| compound | symmetry | case | experimental value | theory | mean atomic volume [Å³/atom] |
|---|---|---|---|---|---|
| C49 TiSi2 | - | - | TiSi2 (Fddd): volume = 14.14 Å³/atom (diffraction) | PBEsol | 13.9 |
| orthorhombic ReMoO6 | Amm2 | - | - | LDA+U | 11.8 |
| Cs2LiAsBr6 | P4/mmm | - | - | SevenNet-0 (machine-learned potential) | 34.6 |
| CuAu-ordered InGaP2 | P-4m2 | - | - | r2SCAN | 22.9 |
| orthorhombic Si3CGe2 | Imm2 | +3% biaxial strain in the (001) plane | - | PBEsol | 17.5 |
| tetragonal TlAlSe2 | I4/mcm | +2.25% biaxial strain in the (100) plane | - | PET-MAD-S 1.6 (machine-learned potential) | 27.3 |
| bct Si | I4/mmm | - | Si (Fd-3m): volume = 20.02 Å³/atom (diffraction) | SevenNet-0 (machine-learned potential) | 21.3 |
| orthorhombic Au2Pd2SnSb | Pmm2 | - | - | PBE | 22.4 |
| orthorhombic ScAl2N3 | Cmc21 | - | - | PBE | 11.7 |
| tetragonal Sr2ZrSnO6 | I4/m | +0.75% biaxial strain in the (100) plane | - | MACE-MPA-0 (machine-learned potential) | 14.2 |
| tetragonal BaSrTi2O6 | I4mm | -1.2% biaxial strain in the (001) plane | - | r2SCAN | 12.3 |
| trigonal BAl2AsSb2 | P3m1 | - | - | PET-OMAD-S (machine-learned potential) | 23.1 |
| vacancy-ordered double perovskite Cs2PtBr6 | Fm-3m | - | - | optB88-vdW | 33.7 |
| tetragonal HfSiO4 | P-4m2 | at 20 GPa | HfSiO4 (I41/amd) at ambient pressure: volume = 10.73 Å³/atom (diffraction) | PBE | 9.3 |
| tetragonal WO3 | P4/ncc | - | volume = 13.74 Å³/atom (diffraction) | PBEsol | 13.6 |
| HgZnS2 | R3m | at 6 GPa | - | LDA | 19.9 |
| tetragonal In2SbAs | P-4m2 | - | - | WC | 31.9 |
| rhombohedral BaFe2TiO6 | R3 | - | - | SevenNet-0 (machine-learned potential) | 12.3 |
| orthorhombic Ge2SSe | Pmn21 | - | - | rVV10 | 23.6 |
| pyrite-type NiS2 | - | +2% biaxial strain in the (001) plane | unstrained NiS2 (Pa-3): volume = 15.24 Å³/atom (135 K, diffraction) | PET-MAD-S 1.6 (machine-learned potential) | 14.9 |
| orthorhombic LaThW2B8 | Amm2 | -0.75% biaxial strain in the (001) plane | - | r2SCAN | 11.3 |
| CuAu-ordered Ga2PAs | P-4m2 | -1% biaxial strain in the (100) plane | - | PBEsol | 21.0 |
| orthorhombic MnFeP2 | Pmn21 | - | - | PET-OMat-S (machine-learned potential) | 11.4 |
| HfMoO5 | Pm | +1.5% uniaxial strain along [100] | - | PBE | 14.0 |